At the r²SCAN level, Au2 Si2 Sr1 [I4/mmm] (keeping the SrCu2Si2 lattice) shows a mean distance to the nearest neighbour of 2.525 Å and a mean distance from the Au site to its 4 nearest neighbours of 2.486 Å.

According to GGA-PBEsol, Ba4 S7 Se1 Si2 [P1] has a static dielectric constant of 14.2.

According to TASK, tetragonal scheelite lutetium orthoniobate has a hole mass (harmonic mean over directions) of 2.259 m_e.

When unstrained As1 Cu3 S4 (Pmn21) is measured, the volume is 18.46 Å³/atom (diffraction). According to PET-MAD-S 1.6 (machine-learned potential), As1 Cu3 S4 [P-43m] (ε_biax = +1% in the (111) plane) has a volume of 18.4 Å³/atom.

According to GAM, As1 K2 Sb1 Zn2 [P-6m2] has a lowest optical phonon at the zone centre (negative if imaginary) of 31.48 cm⁻¹.

According to HSEsol, AgHfPd [P4/nmm] has a density of states within about 0.2 eV of the Fermi level of 0.337 states/eV per atom.

At the r2SCAN+D3(BJ) level, As1 Bi3 Te6 [R3m] shows a lowest optical phonon at the zone centre (negative if imaginary) of 12.40 cm⁻¹.

At the GGA-PBEsol level, Ag2Ga2Se3Te [C2] shows a volume of 25.6 Å³/atom.

At the HSE06+BSE level, Ba2 Ge1 O6 Zr1 [Fm-3m] shows a binding energy of the lowest direct exciton of 0.633 eV and a refractive index at 589 nm with excitons of 2.136.

According to GGA-PBEsol, F6 Sc1 V1 [Fm-3m] has a magnetic moment of 0.25 μB/atom.

According to GGA-PBEsol, Ba3 O9 Sc4 [R-3m] has a hole mass (harmonic mean over directions) of 1.198 m_e, a shear modulus (Hill average) of 67.12 GPa, a Young's modulus (Hill average) of 171.8 GPa, a Poisson's ratio (Hill average) of 0.280 and a longitudinal speed of sound in a polycrystal of 6.367 km/s.

At the PBEsol+U level, Cu2 Mg1 S3 Se1 Si1 [Cm] (remark: doubtful) shows a hole mass (harmonic mean over directions) of 0.536 m_e.

At the EAM (force field) level, Ta5 Ti2 W1 [C2] shows a shear modulus (Hill average) of 68.06 GPa, a Young's modulus (Hill average) of 180.7 GPa, a highest zone-centre vibration of the computed cell of 249.9 cm⁻¹, an energy of mixing from TiW3 and TiTa3 in the Immm structure of -9.880 meV/atom, a Poisson's ratio (Hill average) of 0.328 and a longitudinal speed of sound in a polycrystal of 4.361 km/s.

According to PET-OMat-S (machine-learned potential), Al1 As2 Ga2 Sb1 [P3m1] has a formation energy of -0.25 eV/atom.

According to r²SCAN, Hf2In2N [R-3m] (at 12 GPa) has a density of states within about 0.2 eV of the Fermi level of 0.342 states/eV per atom.

According to GGA-PBEsol, O2 Sb1 Y2 [I4/mmm] (keeping the Y2BiO2 lattice) has a theoretical band gap of 0.00 eV.